crystal	space group	system	functional	remark	result	experiment
monoclinic Al7N8Sc	Cm	chromium atom occupying an aluminum lattice site (CrAl), ordered alloy, Wyckoff position 2a, coordinated by 4 N at an average distance of 1.91 Å	HSE06 hybrid DFT	this method missed its lab check	most positive thermodynamically stable charge state 2 e; lowest thermodynamically stable charge state -2 e	-
substitutional fluorine impurity (F_O) in amorphous InGaZnO4 prepared by melt quenching at 3 K/ps	-	on O site, pre-defect bond distances 1.98 Å to Zn and 2.15/2.17/2.19 Å to In	DD-PBE0	a learned potential made the glass; not checked against measurements; one site in one model	E_CBM - E(+/-) -0.83 eV	-
LuNiAl	P-62m	-	r2SCAN meta-GGA	-	lattice parameter a 6.849 Å; c 3.764 Å	a = 6.943, c = 3.757 Å (polycrystal, powder X-ray diffraction)
free-standing (0001) film of 4 cation layers cut from hexagonal (P-3m1) La2O3	-	indexed to lattice parameters 3.9, 3.9 and 6.1 Å, clean slab with relaxed in-plane lattice vectors, areas of the bulk-truncated slab	HSE06 on r²SCAN+rVV10 geometries	not checked against measurements	E_surf (mean of both faces) 0.65 J m⁻²; energy relative to the bulk hexagonal (P-3m1) phase 269.5 meV per cation; abs(E_vac(top face) − E_vac(bottom face)) 0.01 eV	-